Compound & Symmetry & Case & Theory & Remark & Result & experiment \\
\hline
CuCo3Al2 & P4/mmm & - & HSE06 & - & mean density of states in a window of roughly ±0.2 eV centred on E$_{F}$ 0.254 states/eV per atom; spin polarization near the Fermi level -19.10 %; largest local spin magnetic moment μ$_{spin}$ 1.627 Bohr magnetons & - \\
In4Sn4SbAs3 & P-43m & - & AM05 & doubtful & mean density of states in a window of roughly ±0.4 eV centred on E$_{F}$ 0.339 states/eV per atom & - \\
barium scandium nitride Ba$_{2}$ScN$_{4}$ & I4/mmm & - & PBEsol & - & mean density of states in a window of roughly ±0.2 eV centred on E$_{F}$ 0.993 states/eV per atom & - \\
intermetallic Co$_{7}$Au$_{2}$ & P$\bar{3}$1m & constrained to the Pd$_{7}$Au$_{2}$ lattice & r2SCAN & - & total magnetic moment per atom 1.58 Bohr magnetons per atom & - \\
Ti2N2S & Cmc21 & -2% uniaxial strain along [001] & GW (G0W0 from r2SCAN) & doubtful: the step to a band edge, which was taken from another method's bands, may not hold here & computed E$_{gap}$ 2.66 eV & - \\
NbSnS2Se2 & P-3m1 & - & r2SCAN+rVV10 & - & ΔE$_{f}$ -0.76 eV atom⁻¹ & - \\
magnesium mercury sulfide MgHg$_{3}$S$_{4}$ & R3m & +0.8% equibiaxial strain in (0001) & AM05 & - & V/N 25.2 Å³ per atom & - \\
cobalt telluride Co$_{5}$Te$_{8}$ & C2/m & - & PET-OMat-S (machine-learned potential) & - & bulk modulus B 58 GPa & - \\
intermetallic Fe$_{3}$RhPt$_{2}$ & P3m1 & constrained to the Ru$_{3}$RhPt$_{2}$ lattice & r2SCAN & - & mean density of states in a window of roughly ±0.2 eV centred on E$_{F}$ 0.912 states/eV per atom; spin polarization near the Fermi level -29.76 %; largest local spin magnetic moment μ$_{spin}$ 3.173 Bohr magnetons & - \\
AgInVF6 & F-43m & - & HSE06 & - & largest local spin magnetic moment μ$_{spin}$ 1.051 Bohr magnetons & - \\
SnSeTe & C2/m & - & optB88-vdW & - & mean density of states in a window of roughly ±0.2 eV centred on E$_{F}$ 0.536 states/eV per atom & - \\
intermetallic Pt$_{2}$Tl$_{3}$ & P$\bar{3}$m1 & - & AM05 & - & bulk modulus B 97 GPa & - \\
intermetallic Ti$_{2}$Nb$_{2}$MoNi & P4mm & +1.5% equibiaxial strain in (110) & HSE06 & - & computed E$_{gap}$ 0.00 eV & - \\
MgBe$_{3}$Ge$_{4}$P$_{8}$ & C2 & -2.25% equibiaxial strain in (001) & GLLB-SC & - & computed minimum vertical band gap 1.446 eV & - \\
Y$_{4}$P$_{3}$Bi & Pm$\bar{3}$m & - & PBEsol & - & VRH shear modulus G 52.55 GPa; VRH-averaged elastic modulus E 129.8 GPa; C$_{11}$ 198.8 GPa; C$_{12}$ 22.91 GPa; C$_{44}$ 36.73 GPa; Hill-averaged Poisson ratio 0.235 & - \\
carbon diselenide (CSe$_{2}$) & Pa$\bar{3}$ & - & r2SCAN+D3(BJ) & - & directional harmonic mean hole mass ⟨1/m$_{h}$*⟩⁻¹ 1.225 m0; VRH shear modulus G 3.32 GPa; VRH-averaged elastic modulus E 8.60 GPa; C$_{11}$ 10.21 GPa; C$_{12}$ 5.37 GPa & - \\
VSn2Se6 & C2/m & +1% uniaxial strain along [010] & r2SCAN+D3(BJ) & - & computed E$_{gap}$ 0.00 eV & - \\
Pb$_{2}$SeBr$_{2}$ & R$\bar{3}$m & ε_[1$\bar{1}$00] = -3.6%, uniaxial & r2SCAN+rVV10 & - & cell parameter along the c axis 30.05 Å; crystallographic density D$_{x}$ 6.724 g/cm3; nearest-neighbor distance averaged over all atoms 3.033 Å; distance from selenium to the closest atom in its first coordination shell 3.055 Å; maximum first-shell bond length around selenium 3.087 Å; mean transverse normal strain 1.246 % & - \\
barium zirconium palladium antimonide BaZrPd$_{2}$Sb$_{2}$ & P$\bar{3}$m1 & +3% equibiaxial strain in (0001) & SCAN & - & mean density of states in a window of roughly ±0.2 eV centred on E$_{F}$ 0.534 states/eV per atom & - \\
Ba3V2O8 & R-3m & +1% biaxial strain in the (0001) plane & PET-OMat-S (machine-learned potential) & - & V/N 16.9 Å³ per atom & unstrained Ba3V2O8 (R-3m): volume 15.79 Å³/atom (diffraction) \\
intermetallic CrRh$_{2}$Sn & I4/mmm & - & LDA & - & ΔE$_{f}$ -0.25 eV atom⁻¹ & - \\
MnGeO$_{2}$ & Cmc2$_{1}$ & +2% equibiaxial strain in (010) & LDA+U & - & total magnetic moment per atom 0.00 Bohr magnetons per atom & - \\
TiMo$_{3}$Se$_{5}$Te$_{3}$ & Cm & +2.25% (100) biaxial strain, out-of-plane dimension fixed & OFR2 & - & mean density of states in a window of roughly ±0.4 eV centred on E$_{F}$ 0.409 states/eV per atom & - \\
intermetallic AuCuIn$_{2}$Bi$_{4}$ & P3m1 & -1% equibiaxial strain in (0001) & PBEsol & - & V/N 26.6 Å³ per atom & - \\